Calculated properties

Crystal & Symmetry & System & Functional & Remark & Theoretical bandgap energy [eV] & expt. \\
\hline
In2Al2AsSb3 & #1 & (010) face, 8.8 Å film & DFT-HSE06 & - & 1.4 & - \\
IrRh2Al4 & #65 & - & SCAN & - & 0.0 & - \\
CsVI3 & #194 & (10-10) face, 6.9 Å film & mBEEF & not the ground state & 1.8 & - \\
La4Zn3Ga & #166 & (11-20) face, 5.2 Å film & DFT-HSE06 & - & 0.0 & - \\
Ta2PtCoCu2Al2 & #115 & - & HSEsol & - & 0.0 & - \\
Sc2Se3 (scandium(III) selenide) & #62 & - & DFT-HSE06 & - & 1.0 & Sc2Se3 (Fddd): band gap 2.13 eV \\
RbK5P2 & P3m1 & (11-20) surface, 8.5 Å film & HISS & - & 0.3 & - \\
BaCuGa2 & Cmcm & (110) surface, 7.8 Å film & HSE12s & - & 0.0 & - \\
Mg3Bi2 (magnesium bismuthide) & - & slab model of the (0001) surface, about 14 Å thick, with Sb for the outermost Bi & DFT-HSE06 & - & 0.7 & - \\
Ba2Cu2O3 & #12 & (100) face, 6.5 Å film & rVV10 & - & 1.4 & - \\
FeAs4 & #12 & (001) face, 9.3 Å film & DFT-HSE06 & - & 0.0 & - \\
β-silicon nitride & - & - & CAM-B3LYP & - & 9.2 & Si3N4 (amorphous): band gap 5.0 eV (stoichiometric) \\
Zr8PdPt7Sn2Ge2Si4 & #8 & - & r2SCAN0 & - & 2.2 & - \\
Pd8AuZn2 & #12 & (001) face, 5.9 Å film & DFT-PBEsol & - & 0.0 & - \\
NiSn & - & slab model of the (11-20) surface, about 14 Å thick & DFT-HSE06 & - & 0.0 & - \\
ZnCdV2O7 & #5 & - & PBEsol+U & - & 2.5 & - \\
In3AlN3P & #8 & (010) face, 7.1 Å film & HSEsol & - & 0.7 & - \\
TiCuAl & #187 & - & r2SCAN+rVV10 & - & 0.0 & - \\
CaCuAl & #62 & (100) face, 10.5 Å film & DFT-HSE06 & - & 0.0 & - \\
PtCuZn3 & #15 & (001) face, 6.5 Å film & HISS & - & 0.0 & - \\
ZrIrAs & #189 & (10-10) face, 22.7 Å film & DFT-HSE06 & - & 0.0 & - \\
Hf2Ti3CN4 & #107 & - & DFT-HSE06 & - & 0.0 & - \\
β-quartz germanium dioxide & #180 & - & HSE06@PBE & - & 5.2 & GeO2 (rutile, P42/mnm): band gap 4.6 eV (single crystal, spectroscopic ellipsometry) \\
LaTaN2O & #11 & (010) face, 5.8 Å film & r2SCAN+D3(BJ)-ATM & - & 2.7 & bulk LaTaN2O (perovskite): optical gap 2.0 eV (powder, 298 K, diffuse reflectance onset) \\